DFT (PBEsol) run on C49 TiSi2 (Cmcm), -3% uniaxial strain along [010], other dimensions held finished: density of states within about 0.2 eV of the Fermi level = 0.267 states/eV per atom
DFT (PBEsol) run on L10 FePd (P4/mmm) finished: density of states within about 0.2 eV of the Fermi level = 0.638 states/eV per atom, mean Fermi velocity = 4.846 10⁵ m/s, spin polarisation near the Fermi level = -56.02 %, largest spin moment on one atom = 2.868 μB; vs lab value: ordered moment 3.01 μB (for Fe, extrapolated from room temperature to 0 K, by neutron diffraction)
SCAN run on AlAs3PSb3 (Pm, monoclinic), on the lattice of In3AlPAs3 finished: density of states within about 0.2 eV of the Fermi level = 0.379 states/eV per atom
DFT (PBE) run on Mn2N2Ni3Pd3 (P4mm, tetragonal), -1.6% uniaxial strain along [001] finished: density of states within about 0.2 eV of the Fermi level = 0.656 states/eV per atom, spin polarisation near the Fermi level = -43.53 %, largest spin moment on one atom = 4.160 μB, energy relative to the unstrained cell = 2.163 meV/atom, uniaxial stress, positive in tension = -3.196 GPa